| crystal | symmetry | observed | functional | theoretical Eg [eV] |
|---|---|---|---|---|
| ScOBr | Pmmn | - | evGW0 | 6.93 |
| rhombohedral MnCl3 | R3 | - | hybrid DFT (HSE06) | 1.55 |
| trigonal RbMg2Sb2H | P3m1 | - | DFT (PBE) | 0.78 |
| zinc blende SnS | - | SnS (orthorhombic layered, Pnma): band gap 1.15 eV (80 K, optical absorption) | r²SCAN+rVV10 | 0.00 |